Simulation summary

Task: estimate the HSE result for ordered Si0.5Ge0.4Sn0.1 [Imm2] (+2.4% uniaxial strain along [001]).
Answer: calculated smallest direct gap 0.772 eV, energy relative to the unstrained cell 4.499 meV/atom and uniaxial stress, positive in tension 2.785 GPa

Q: What does vdW-DF-cx give for Zn2BiSbO6 [R-3]?
A: The calculated smallest direct gap is 2.364 eV.

Task: estimate the HSE result for KAlSTe [I212121] (on the lattice of AgAlSTe).
Answer: calculated smallest direct gap 3.313 eV and hole mass (harmonic mean over directions) 1.154 m_e

Q: What does OFR2 give for C7H7N5O2S [P-1]?
A: The calculated smallest direct gap is 3.758 eV.

Task: estimate the r2SCAN+D3(BJ) result for C4H8N3O4P [P1].
Answer: calculated smallest direct gap 3.784 eV

Q: What does HSE06@PBE give for GaB3N4 [Imm2] (at 4 GPa)?
A: The calculated smallest direct gap is 3.493 eV.

Q: What does B3PW91 give for Ba2CuAgSb2 [P-6m2] (-1% uniaxial strain along [11-20])?
A: The calculated smallest direct gap is 1.249 eV.

Task: estimate the TPSSh result for H8Zn3P2O12 [P2_1/c].
Answer: calculated smallest direct gap 5.535 eV

In the lab, unstrained SnS2 (CdI2 type (C6), P-3m1) shows a smallest direct gap of 2.88 eV (direct transition, optical absorption).
Task: estimate the GLLB-SC result for 2H-SnS2 [P-3m1] (+1.2% shear strain between [1-100] and [11-20]).
Answer: calculated smallest direct gap 3.136 eV

Q: What does HSE give for C2H4N2NiS4 [P2_1/c]?
A: The calculated smallest direct gap is 3.182 eV.

Q: What does evGW0@r2SCAN give for orthorhombic CaZrO3 [Pnma] (at 4 GPa)?
A: The calculated smallest direct gap is 6.140 eV.

As measured, YN (Fm-3m) has a smallest direct gap of 1.45 eV (powder, optical absorption edge).
Task: estimate the WC result for B1 YN (remark: doubtful: the gap is so narrow that the bands may be crossed or inverted).
Answer: calculated smallest direct gap 0.461 eV

Task: estimate the GGA-PBEsol result for Li2CaPH [Cmcm].
Answer: calculated smallest direct gap 1.629 eV

Q: What does r²SCAN give for Zn4Sn3SiP8 [C2] (+1.2% biaxial strain in the (001) plane)?
A: The calculated smallest direct gap is 1.427 eV.

Q: What does DSH give for C8H7BrO2 [P-1] (at 2 GPa)?
A: The calculated smallest direct gap is 4.513 eV.

Q: What does HSE give for Tl2SnF2Cl4 [C2/m] (+1% biaxial strain in the (001) plane)?
A: The calculated smallest direct gap is 4.505 eV.